Calculated properties

Task: estimate the r²SCAN result for ScAsTe [Pnma].
Answer: formation energy -1.10 eV atom⁻¹

Q: What does r²SCAN give for Ti₂CrO₅ [C2/c, No. 15]?
A: The formation energy is -3.01 eV atom⁻¹.

Q: What does HSE give for Ag₂S₃ [Fdd2, No. 43]?
A: The formation energy is -0.03 eV atom⁻¹.

Q: What does r²SCANh give for Mg3Ga2Se6 [R3]?
A: The formation energy is -1.13 eV atom⁻¹.

Q: What does r²SCAN give for Al₂Cd₃Se₆ [R3, No. 146]?
A: The formation energy is -0.86 eV atom⁻¹.

Q: What does r²SCAN give for FeMnP₂ [Pmc2₁, No. 26]?
A: The formation energy is -0.50 eV atom⁻¹.

Q: What does r²SCAN give for CoCr₉B₆ [I4/m, No. 87]?
A: The formation energy is -0.27 eV atom⁻¹.

Q: What does r²SCAN give for alpha-LaB₃O₆?
A: The formation energy is -2.98 eV atom⁻¹.

Task: estimate the r²SCAN result for Heusler InNi₂Mg.
Answer: formation energy -0.18 eV atom⁻¹

Q: What does r²SCAN+rVV10 give for Ga₂CuAsTe₂ [I4̄m2, No. 119]?
A: The formation energy is -0.34 eV atom⁻¹.

Q: What does r²SCAN give for NbAcO₄ [I4₁/a, No. 88]?
A: The formation energy is -3.42 eV atom⁻¹.

Experimentally, SrSi2 (I41/amd) has a formation enthalpy of -120.9 kJ/mol, or -0.4177 eV/atom (298 K, Knudsen effusion mass spectrometry and weight loss).
Q: What does r²SCAN give for SrSi₂ [P4₃32, No. 212]?
A: The formation energy is -0.42 eV atom⁻¹.

Q: What does r²SCAN give for In₄CdSb₄S [Imm2, No. 44]?
A: The formation energy is -0.32 eV atom⁻¹.

Measurements on Mn2B (I4/mcm) find a formation enthalpy of -91.6 kJ/mol (tetragonal, 298 K).
Q: What does r²SCAN give for tetragonal Mn₂B?
A: The formation energy is -0.27 eV atom⁻¹.

Q: What does r²SCAN+rVV10 give for Sr2CdAs2 [Cmc21]?
A: The formation energy is -1.15 eV atom⁻¹.

Q: What does r²SCAN+rVV10 give for Bi4SeS2 [R-3m]?
A: The formation energy is -0.28 eV atom⁻¹.